CsTbSiS4 (P212121): calculated and measured properties

### Volume
| source | value | notes |
|---|---|---|
| r²SCAN+rVV10 | 26.44 Å³/atom | calculated |
| lab | 26.80 Å³/atom | diffraction |